* HfSn2GeO8 in C2/m: PET-OMAD-S (machine-learned potential) volume per atom 11.5 Å3/atom
* ordered Ge0.5Si0.5C in P-6m2, no. 187, pressurized to 3 GPa: r2SCAN+D3(BJ) volume per atom 13.8 Å3/atom
* BiCa2Sb2 in Immm, no. 71: HISS volume per atom 30.4 Å3/atom
* rhombohedral tungsten(IV) sulfide, pressurized to 3 GPa: MACE-MPA-0+D3(BJ) (machine-learned potential) volume per atom 16.8 Å3/atom; vs experimental value: WS2 (R3m) at ambient pressure: volume = 17.74 Å³/atom (diffraction)
* ordered PbSbO2Br0.5Cl0.5 in Amm2, no. 38: PBEsol volume per atom 18.9 Å3/atom
* AuPtTi2 in P4/mmm, no. 123: MACE-MPA-0 (machine-learned potential) volume per atom 16.2 Å3/atom
* ordered Pd2In0.5Ga0.5Al2 in C2/m, no. 12: PBEsol volume per atom 16.6 Å3/atom
* Cu3SbS4 in P-43m, no. 215: WC volume per atom 19.4 Å3/atom; vs experimental value: Cu3SbS4 (I-42m): volume = 19.49 Å³/atom (diffraction)
* SnCdSiO5 in C2/c, no. 15: optB88-vdW volume per atom 12.5 Å3/atom
* Co3NiGeSi3 in R3, no. 146: PBEsol volume per atom 11.0 Å3/atom
* NiIr5 in P4/mmm, no. 123: r2SCAN volume per atom 13.6 Å3/atom
* β-trigermanium tetranitride in P6_3/m, no. 176, pressurized to 15 GPa: HSE06 volume per atom 11.5 Å3/atom